DFT results

formula  symmetry  case  functional  remark  result  experimental value
Ga2AlIn3N6  P31m, no. 157  -  GW (G₀W₀@PBEsol)  -  theoretical bandgap energy 0.96 eV  -
HfPtS4  P2/m  -  PBE+D3(BJ)  -  a-axis length 5.623 Å; b 3.596 Å; cell parameter along the c axis 5.883 Å; ρ_calc 7.011 g/cc; mean distance to the closest neighbouring atom 2.446 Å; lattice angle β of the conventional cell 92.25 °  -
gallium monophosphide (GaP)  R-3m, no. 166  -  DFT (PBEsol)  -  enthalpy of formation -0.28 eV/atom  GaP (sphalerite, F-43m): formation enthalpy -24.8 kcal/mol (298 K, from cell with red phosphorus, emf)
AlGa2In3Sb6  C2, no. 5  -  DFT (PBEsol)  -  volume per atom 31.6 Å3/atom  -
AlGaNP  P3m1, no. 156  under biaxial strain of -3% in the (10-10) plane  PET-OMAD-S (machine-learned potential)  without LO-TO splitting  highest-frequency Γ mode without LO–TO splitting 696 1/cm  -
InGaSe2  R3m  -  PBE+D3(BJ)  -  volume per atom 26.6 Å3/atom  -
indium(II) telluride (InTe)  P6_3/mmc, no. 194  -  PET-OMAD-S+D3(BJ) (machine-learned potential)  -  lowest Γ-point phonon frequency excluding acoustic modes (imaginary reported as negative) 20.41 1/cm  -
β-moly disilicide  P6_222, no. 180  under biaxial strain of +2.4% in the (0001) plane  PET-OMAD-S (machine-learned potential)  -  energy difference ΔE with respect to the unstrained lattice 16.15 meV atom⁻¹; average in-plane normal stress (+ tensile, − compressive) 7.718 GPa  -
chalcopyrite cadmium tin diarsenide  -  -  PBE+D3(BJ)  -  volume per atom 28.1 Å3/atom  -
PdPtTi2Si4  Pm, no. 6  uniaxial strain ε = -2% along [010]  optB88-vdW  -  DOS within ~0.2 eV of E_F 0.429 states/eV per atom  -
Pb3Sr4  I-43d, no. 220  -  DFT (PBE)  -  ρ_calc 5.931 g/cc; mean distance to the closest neighbouring atom 3.455 Å; a-axis length 10.29 Å; ⟨d_NN⟩ (Pb site, 8-fold coordination) 3.563 Å  -
WO3  Pm-3m  -  rSCAN  -  theoretical bandgap energy 0.90 eV  WO3 (phase not stated): band gap 2.7 eV (indirect, approximate)
ZrCl4  P2/c  +2.25% shear strain between [010] and [001]  PBE+D3(BJ)  -  mean distance to the closest neighbouring atom 2.395 Å; smallest first-neighbour distance of zirconium 2.325 Å; largest Zr–ligand distance in the first coordination shell 2.686 Å  -
In5Cl9  R-3c, no. 167  under biaxial strain of -1.2% in the (0001) plane  PET-OMAD-S (machine-learned potential)  -  volume per atom 26.5 Å3/atom  unstrained In5Cl9 (R-3c): volume 28.01 Å³/atom (diffraction)
Sb2SeTe2  -  two-dimensional structure  hybrid DFT (HSE06)  -  E_vac − E_VBM 5.30 eV  -
TaNbLi2O6  R-3, no. 148  ordering with R-3 symmetry, 0% of pairs unlike  LAK  -  theoretical bandgap energy 4.49 eV  -
Mg3Zn2CdS3Se3  P31m  -  DFT (r2SCAN)  -  volume per atom 23.7 Å3/atom  -
Zn2SeS  P3m1, no. 156  -  r²SCAN+D3(BJ)-ATM  without LO-TO splitting  highest-frequency Γ mode without LO–TO splitting 338 1/cm  -
BST 50/50 (BaSrTi2O6)  P4/mmm, no. 123  -  MACE-MPA-0+D3(BJ) (machine-learned potential)  -  volume per atom 12.4 Å3/atom  -
VWO4  Cmmm, no. 65  ferromagnetic (110) planes stacked antiferromagnetically  vdW-DF2  -  DOS within ~0.4 eV of E_F 0.503 states/eV per atom; largest single-site spin moment (m_max) 1.738 μB; ΔE with respect to the FM-initialized state -15.09 meV per V atom  -
MoTe2  -  sheet, -0.5% biaxial strain in its plane  CHGNet 0.3.0 (machine-learned potential)  -  lowest Γ-point phonon frequency excluding acoustic modes (imaginary reported as negative) 92.82 1/cm  -
Ge3Sn3N8  P-6, no. 174  -  DFT (PBE)  -  C33 269.0 GPa; C44 45.38 GPa; Hill-averaged Poisson ratio 0.282; Vickers hardness (empirical model) 7.829 GPa; longitudinal wave speed c_L in a polycrystal 5.553 km s⁻¹; polycrystalline shear wave velocity 3.062 km s⁻¹  -
orthorhombic NiTiSi  Pnma, no. 62  under biaxial strain of +1.5% in the (001) plane  WC  -  DOS within ~0.4 eV of E_F 0.561 states/eV per atom  -
Al2Mo  P4/mmm, no. 123  under biaxial strain of +1.5% in the (001) plane  PET-OMat-S (machine-learned potential)  -  energy difference ΔE with respect to the unstrained lattice 5.234 meV atom⁻¹; average in-plane normal stress (+ tensile, − compressive) 2.853 GPa  -
MoWSe4  Pmma, no. 51  -  GW (G₀W₀@PBEsol)  -  theoretical bandgap energy 1.07 eV  Mo0.5W0.5Se2 (monolayer, P63/mmc): optical gap 1.63 eV (monolayer, 12 K, photoluminescence)
CoBa2P2O8  C2/m, no. 12  -  DFT (r2SCAN)  -  largest single-site spin moment (m_max) 2.690 μB  -
AlGaSb2  R3m, no. 160  -  PBE0@PBE  doubtful: the k-mesh, or the interpolation on it, may be too coarse  theoretical minimum direct energy gap 1.494 eV  -
double perovskite MoCoBa2O6  -  pressure: 10 GPa  vdW-DF2  -  magnetic moment per atom 0.30 μ_B/atom  -
rubidium tin tribromide (RbSnBr3)  Pm-3m, no. 221  under biaxial strain of +0.5% in the (111) plane  DFT (PBE)  -  theoretical bandgap energy 0.60 eV  -
rock salt cadmium monoxide  -  -  PBE+D3(BJ)  -  polycrystalline shear wave velocity 2.431 km s⁻¹; Debye temperature from elastic constants 343.1 K  Debye temperature 450 K
Bi2OSCl2  P-4m2, no. 115  -  SevenNet-l3i5 (machine-learned potential)  without LO-TO splitting  highest-frequency Γ mode without LO–TO splitting 368 1/cm  -
NiAs-type titanium monosulphide  -  uniaxial strain ε = +1.5% along [11-20]  DFT (PBEsol)  -  volume per atom 14.4 Å3/atom  unstrained TiS (P63/mmc): volume 15.18 Å³/atom (diffraction)